Crystal  Symmetry  System  Functional  Result  experiment
hexagonal WMo6C7  P-6m2, #187  +0.8% (11-20) biaxial strain  DFT (PBEsol)  average volume per atom 10 Å³ per atom  -
tetragonal PbTiO3  P4mm  -1.5% uniaxial strain along [001]  GW (G0W0@PBE)  computed E_g^dir 4.486 eV  -
trigonal CdCu3S2Se2  P3m1, #156  -  PET-OMAD-S (machine-learned potential)  average volume per atom 20 Å³ per atom  -
tetragonal TiO2 (titania)  P42/nmc, #137  -  revPBE  average volume per atom 11 Å³ per atom  TiO2 (P42/mnm): volume 10.38 Å³/atom (diffraction)
chalcopyrite zinc germanium diarsenide  -  -1% (110) biaxial strain  PBE+D3(BJ)  energy difference ΔE with respect to the unstrained lattice 1.890 meV/atom; average in-plane normal stress (+ tensile, − compressive) -1.349 GPa  -
Zn2SeTe  R3m  -1.2% biaxial strain in the (0001) plane  Stillinger-Weber (force field)  average volume per atom 25 Å³ per atom  -
monoclinic Ta2NbCN2  Pm, #6  uniaxial [010] strain of +0.75%  DFT (PBE)  average volume per atom 12 Å³ per atom  -
orthorhombic MgGeSb2  Pna21, #33  +0.5% (001) biaxial strain  r2SCANh  computed band gap E_g 1.2 eV  -
tetragonal TiTaO4  P-421m, #113  -2.25% (001) biaxial strain  hybrid DFT (HSE06)  net magnetic moment μ 0.2 μ_B/atom  -
ScInO3  R3c  +1.5% biaxial strain in the (10-10) plane, other dimensions held  DFT (PBEsol)  conduction-band effective mass 0.38 m_0  -
PbBi2SnO6  R3  -  DFT (r2SCAN)  direction-averaged hole mass m_h (harmonic mean) 1.278 m_0  -
hexagonal SrTiO3 (strontium titanium oxide)  P63/mmc, #194  +3.6% (0001) biaxial strain  DFT (PBEsol)  strain perpendicular to the (0001) plane -2.037 %  -